Ag2TaNbO6 (R32), 2 + 2 superlattice by LAK => m_h* (harmonic average over directions) 1.799 m0
Bi2 Se1 Te2, nanosheet, two layers, turned 180°, Te over Se by PBE+D3(BJ) => calculated energy band gap 0.56 eV
SnBiSbTe4, sheet, two layers, turned 180°, Te over Sb by HSE06@PBE => E_vac − E_VBM 4.88 eV
Br1 N1 Zr1, nanosheet by PBE+D3(BJ) => E_vac − E_VBM 6.27 eV
InGa2AlP4 (Pm) by PBE => calculated energy band gap 1.26 eV
A15 Ta3Sn by SCAN (remark: doubtful) => density of electronic states g(E) within roughly 0.4 eV on either side of the Fermi level 0.866 states/eV per atom
Ta2Nb4C3N3 (Pc), 2 + 2 superlattice by r²SCAN => calculated energy band gap 0.00 eV
CsSnBrCl2 (P4/mmm) by RPBE (remark: doubtful: it includes the strain energy of another functional's geometry) => E_f -1.62 eV per atom
TaNbW2Ge2Si6 (Pc), 2 + 2 superlattice by r²SCAN => density of electronic states g(E) within roughly 0.4 eV on either side of the Fermi level 0.238 states/eV per atom
L10 TiAl, 1 + 1 superlattice by EAM (force field) => atomic volume 16.7 A^3/atom
InGaSeTe, sheet, two layers, parallel, Te over In by MACE-MPA-0+D3(BJ) (machine-learned potential) => interlayer binding energy of the bilayer 0.291 J m⁻²
S2 W1, nanosheet by rev-vdW-DF2 => E_f -0.90 eV per atom
ordered In0.5Ga0.5S, nanosheet, two layers, turned 180°, S over S by r2SCAN+D4 (remark: doubtful) => conduction band minimum below the vacuum level 4.05 eV
cadmoselite (CdSe) by HSE06 => calculated energy band gap 1.32 eV; vs measured: band gap 1.74 eV (α, 298 K)
ordered GaAs0.5P0.5 (P-4m2, No. 115), 4 + 4 superlattice by HSE06@PBE => calculated energy band gap 1.84 eV; vs measured: GaAs0.5P0.5 (alloy, F-43m): band gap 2.05 eV
ordered InSe0.5S0.5, nanosheet, two layers, parallel, S over a hollow by PBEsol+D3(BJ) (remark: doubtful) => conduction band minimum below the vacuum level 4.37 eV
Fe1 Ni1 Pd1 Pt1 (P4/mmm, No. 123), 2 + 2 superlattice by LDA (remark: doubtful: it includes the strain energy of another functional's geometry) => E_f -0.03 eV per atom
Fe1 Ni2 (P-6m2, No. 187) by PBE => atomic volume 11.2 A^3/atom
Gd1 La1 O3 (P3m1, No. 156) by PBEsol => lattice constant a 3.811 Å, cell length c 5.931 Å, theoretical density 7.662 g/cm3, mean distance to the closest neighbouring atom 2.335 Å, mean interatomic distance between lanthanum and its 7 nearest neighbouring atoms 2.474 Å
GaSe, sheet, two layers, parallel, Se over Ga by r²SCAN => calculated smallest direct gap 2.024 eV
Sb1 Sc1 Se1 Te2, nanosheet by LDA (remark: doubtful) => conduction band minimum below the vacuum level 5.11 eV
ZrSeTe, sheet, two layers, parallel, Te over a hollow by PBE (remark: doubtful: the smearing may have much effect on the result) => E_vac − E_VBM 5.27 eV
CdMgZn2S4 (P3m1) by PET-OMat-S+D3(BJ) (machine-learned potential) => atomic volume 21.5 A^3/atom
Mn2CuCoSn2 (P-6m2) by PET-OMat-S (machine-learned potential) => isotropic shear modulus μ (Hill approximation) 14.30 GPa, Young's modulus (Voigt–Reuss–Hill average) 40.86 GPa, elastic modulus C11 138.7 GPa, elastic modulus C12 135.4 GPa, elastic modulus C13 40.43 GPa, elastic modulus C33 161.3 GPa
Ag1 K2 P1 (Cmcm, No. 63) by r²SCAN => atomic volume 28.1 A^3/atom; vs measured: volume 28.14 Å³/atom (diffraction)
Ni1 Pd2 Pt1 Si4 (P-1, No. 2), 2 + 2 superlattice by MACE-MPA-0 (machine-learned potential) => isotropic shear modulus μ (Hill approximation) 63.81 GPa, Young's modulus (Voigt–Reuss–Hill average) 168.8 GPa
S1 Se1 V1, nanosheet, two layers, parallel, Se over S by LDA => magnetization M 0.04 μB/atom
C1 Hf2 N1 (P-6m2, No. 187) by PBEsol => theoretical density 13.41 g/cm3, mean distance to the closest neighbouring atom 2.254 Å, lattice constant a 3.174 Å, cell length c 10.87 Å, mean interatomic distance between hafnium and its 6 nearest neighbouring atoms 2.282 Å
As1 C2 P1 V4 (P-3m1, No. 164), 2 + 2 superlattice by MS2 (remark: doubtful: it includes the strain energy of another functional's geometry) => E_f -0.62 eV per atom
In2AlGaPAs3 (R3m), 1 + 1 superlattice by optB86b-vdW => atomic volume 25.3 A^3/atom
O3 Se1 Sr1 (P21/m, No. 11) by revPBE+D3(BJ) => calculated energy band gap 3.69 eV
ordered Ge0.5Si0.5O2 (I41md, No. 109) by PBE (remark: doubtful: it includes the strain energy of another functional's geometry) => E_f -2.05 eV per atom